{"compound": "GdNiSi₃", "space_group": "Cmmm, No. 65", "method": "r2SCAN+rVV10", "net magnetic moment [μB per atom]": 0.0}
{"compound": "Al₂SbP (113)", "space_group": "P4̄m2, No. 115", "method": "r2SCAN meta-GGA", "surface energy [J/m²]": 0.8}
{"compound": "wurtzite-stannite copper cadmium germanium sulfide", "method": "HSEsol", "calculated band gap [eV]": 1.7, "lab value": "band gap 2.05 eV (orthorhombic wurtzite-like, quoted from earlier experiment)"}
{"compound": "C₈N₂F₄", "space_group": "P2₁2₁2₁, No. 19", "method": "r2SCAN+rVV10", "net magnetic moment [μB per atom]": 0.0}